Computed values

Compound	Space group	System	Functional	Result	expt.
Hf-Ta-Mo-Os compound Hf<sub>4</sub>Ta<sub>3</sub>Mo<sub>4</sub>Os	R3m	-	DFT-r2SCAN	density 13.75 g/cm^3; decomposition energy (negative if stable) 38 meV atom⁻¹; cohesive energy per atom 6.88 eV atom⁻¹; D(E<sub>F</sub>) 0.45 per eV per atom	-
Ga<sub>2</sub>ZnIr<sub>2</sub>RuGe<sub>2</sub>	Pnna	-	DFT-HSE06	theoretical smallest direct band-gap energy E<sub>g</sub>,dir 0.10 eV	-
platinum bismuth antimonide PtBiSb	P2<sub>1</sub>3	-	r2SCAN+rVV10	B<sub>0</sub> 109 GPa	-
strontium calcium nickel hydride SrCaNi<sub>2</sub>H<sub>6</sub>	Fm-3m	-	DFT-PBEsol	resistivity ρ at 300 K 3.3 μΩ·cm	-
lithium indium fluoride LiInF<sub>2</sub>	I4/mcm	gap: HSE06, wavelength: 589, thickness: 500	an independent-particle absorption spectrum (r2SCAN+rVV10, shifted to HSE06's gap)	theoretical optical absorption edge minus bandgap 0.00 eV; birefringence value (Δn) at λ = 589 nm 1.348	-
ULi<sub>2</sub>ON<sub>2</sub>	P4/mmm	-	DFT-r2SCAN	B<sub>0</sub> 143 GPa	-
strontium neodymium oxide Sr<sub>3</sub>NdO<sub>4</sub>	P2/c	-	r2SCAN+rVV10	E<sub>f</sub> -3.01 eV atom⁻¹	-
moganite (SiO<sub>2</sub>)	-	-	DFT-HSE06	theoretical smallest direct band-gap energy E<sub>g</sub>,dir 7.96 eV	SiO2 (P42/mnm): optical gap = 8.75 eV (single crystal, 290 K, optical absorption threshold)
double perovskite CuCs<sub>2</sub>SbCl<sub>6</sub>	-	-	r2SCAN+U+rVV10	shear modulus μ 13 GPa; Young's modulus E 35 GPa	-
aluminum boride AlB<sub>2</sub>	I4<sub>1</sub>/amd	-	DFT-r2SCAN	v<sub>F</sub> (rms) 12.08 10⁵ m/s; plasma frequency along the a axis 8.22 eV; plasma energy along the b direction 8.22 eV; unscreened plasma frequency along c 7.06 eV	-
lithium barium niobium nitride Li<sub>3</sub>Ba<sub>2</sub>NbN<sub>4</sub>	C2/c	-	DFT-HSE06	theoretical electronic band gap 3.43 eV	-
ZnSi<sub>2</sub>Te	I-42d	-	HSE06+D3	theoretical electronic band gap 0.33 eV	-